Zr₃Ag [Pm3̄m]; r²SCAN; cell volume per atom: 21.3 Å³ per atom; vs experiment: Zr3Ag (P4/mmm): volume 20.78 Å³/atom (diffraction)
La₂InN [Cmcm]; r²SCAN; cell volume per atom: 24.4 Å³ per atom
Rb₂Mg₅Ga₃ [I4/mmm]; r²SCAN; cell volume per atom: 27.6 Å³ per atom
InSnSe [R3̄m]; r2SCAN+rVV10; cell volume per atom: 31.6 Å³ per atom
SrLa₂O₄ [Fd3̄m]; r²SCAN; cell volume per atom: 19.6 Å³ per atom
Sc₁₁Nb₃O₂₄ [P1]; r2SCAN+rVV10; cell volume per atom: 11.3 Å³ per atom
HfZrP [Pnma]; r²SCAN; cell volume per atom: 18.4 Å³ per atom
ZrSi₂O₆ [C2/c]; r2SCANh; cell volume per atom: 13.2 Å³ per atom
SmRhSn [P-62m]; r²SCAN; cell volume per atom: 21.7 Å³ per atom
Tb₂Co₂Tl [Cmmm]; r²SCAN; cell volume per atom: 21.2 Å³ per atom
GeSbTe₃ [R3m]; r2SCAN+rVV10; cell volume per atom: 30.1 Å³ per atom
Ba₂SrB₁₈ [P4/mmm]; r²SCAN; cell volume per atom: 10.9 Å³ per atom